[PBEsol] CoCu3Al8 [C2], +0.5% biaxial strain in the (001) plane: a-axis length = 7.604 Å, cell length b = 6.000 Å, c-axis length = 7.678 Å, mass density = 4.527 g/cm³, avg. NN distance r_NN = 2.451 Å, shortest bond length from Al to its first coordination sphere = 2.454 Å
[PBE] potassium platinum carbide K2PtC2 [P-3m1]: a-axis length = 5.214 Å, c-axis length = 5.221 Å, mass density = 4.016 g/cm³, avg. NN distance r_NN = 2.128 Å [expt.: a = 5.123 Å (298 K, neutron powder diffraction)]
[PBEsol] lead tin titanium oxide Pb2SnTiO6 [P2_1/c], +1.5% biaxial strain in the (001) plane: a-axis length = 8.164 Å, cell length b = 5.716 Å, c-axis length = 5.542 Å, mass density = 8.693 g/cm³, avg. NN distance r_NN = 2.117 Å, shortest bond length from Pb to its first coordination sphere = 2.557 Å
[PBEsol] cesium copper indium chloride Cs2CuInCl6 [Fm-3m]: a-axis length = 10.10 Å, mass density = 4.233 g/cm³, avg. NN distance r_NN = 2.709 Å
[PBEsol] manganese oxide MnO2 [Pnnm]: a-axis length = 4.330 Å, cell length b = 4.417 Å, c-axis length = 2.832 Å, mass density = 5.331 g/cm³, avg. NN distance r_NN = 1.867 Å [expt.: MnO2 (β, P42/mnm): density 5.03 g/cm³]
[r2SCAN] palmierite-type Sr3P2O8, +1% uniaxial strain along [11-20]: a-axis length = 5.392 Å, c-axis length = 19.79 Å, mass density = 4.496 g/cm³, avg. NN distance r_NN = 1.758 Å, shortest bond length from Sr to its first coordination sphere = 2.436 Å, largest Sr–ligand distance in the first coordination shell = 2.776 Å [expt.: unstrained Sr3P2O8 (R-3m): a = 5.39, c = 19.79 Å; unstrained Sr3P2O8 (trigonal, R-3m): density 4.53 g/cm³]
[PBE] Sn2SiGeO8 [Immm]: a-axis length = 6.068 Å, cell length b = 6.433 Å, c-axis length = 6.566 Å, mass density = 6.040 g/cm³, avg. NN distance r_NN = 1.881 Å, shortest bond length from Ge to its first coordination sphere = 1.859 Å
[r2SCAN+rVV10] W4S3Se2Te3 [Pm], +3% biaxial strain in the (001) plane: a-axis length = 6.154 Å, cell length b = 3.407 Å, c-axis length = 13.61 Å, mass density = 7.988 g/cm³, avg. NN distance r_NN = 2.554 Å, shortest bond length from Se to its first coordination sphere = 2.514 Å
[PBEsol] 24R-SiC [R3m]: a-axis length = 3.081 Å, c-axis length = 60.44 Å, mass density = 3.216 g/cm³, avg. NN distance r_NN = 1.887 Å, min. NN distance for Si = 1.886 Å [expt.: a = 3.08, c = 68 Å (27R); SiC (6H, P63mc): density 3.217 g/cm³ (X-ray)]
[PBE+D3(BJ)] Cu3In4Sn intermetallic [P4mm]: a-axis length = 3.102 Å, c-axis length = 16.09 Å, mass density = 8.243 g/cm³, avg. NN distance r_NN = 2.826 Å
[PBE+D3(BJ)] NbWS2Se2 [P-6m2], at 1.5 GPa: a-axis length = 3.256 Å, c-axis length = 12.19 Å, mass density = 7.402 g/cm³, avg. NN distance r_NN = 2.493 Å, shortest bond length from S to its first coordination sphere = 2.428 Å, largest S–ligand distance in the first coordination shell = 2.428 Å
[PBE] Ag5CuSn2 intermetallic [Pmm2], +1.2% uniaxial strain along [100]: a-axis length = 4.841 Å, cell length b = 5.928 Å, c-axis length = 5.221 Å, mass density = 9.312 g/cm³, avg. NN distance r_NN = 2.919 Å, shortest bond length from Sn to its first coordination sphere = 2.929 Å
[PBE+U] potassium lanthanum vanadium oxide KLaVO4 [Pbcm]: a-axis length = 13.12 Å, cell length b = 5.554 Å, c-axis length = 5.546 Å
[PBEsol] Ba2H3NO6 [P-62m], +1% uniaxial strain along [0001]: a-axis length = 6.875 Å, c-axis length = 3.795 Å, mass density = 4.144 g/cm³, avg. NN distance r_NN = 1.372 Å, shortest bond length from Ba to its first coordination sphere = 2.768 Å, largest Ba–ligand distance in the first coordination shell = 3.049 Å [expt.: unstrained Ba2H3NO6 (P-62m): a = 6.907, c = 3.803 Å (single crystal, single-crystal X-ray diffraction)]
[PBE] Sr5Ni14B10 [Fmmm]: a-axis length = 5.263 Å, cell length b = 9.381 Å, c-axis length = 28.42 Å
[PBEsol] NaNbCl6, sheet (remark: doubtful): a-axis length = 6.495 Å, cell length b = 6.862 Å, thickness between the outermost atoms = 9.275 Å, shortest bond length from Na to its first coordination sphere = 2.799 Å, largest Na–ligand distance in the first coordination shell = 2.925 Å